compound  space group  expt.  method  volume [Å³/atom]
rhombohedral Fe4SiGe3  R3  -  r2SCAN  12
monoclinic Ta3Mo3C5N  P2  -  PET-OMAD-S (machine-learned potential)  11
tetragonal Nb5WSn2  P-4m2  -  PBEsol  18
tetragonal Cu2ZnHfS4  P-42m  -  r2SCAN  20
Ti8CuNi2Pt  I4/mmm  -  r2SCAN  15
tetragonal Nb2TaVGe4Sb4  I4mm  -  PET-OMat-S (machine-learned potential)  19
L12 PtAu3  Pm-3m  -  PBEsol  16
AgAu3Hg4Se4  P-1  -  PBEsol  26
monoclinic In5AlAs2P2Sb2  Pm  -  SG4  28
Al10As5P3Sb2  Pm  -  PBEsol  18
wolframite indium tantalate  P2/c  volume 11.98 Å³/atom (diffraction)  PBEsol  12
Mg2Sc2RhAg3  I4/mmm  -  PBEsol  18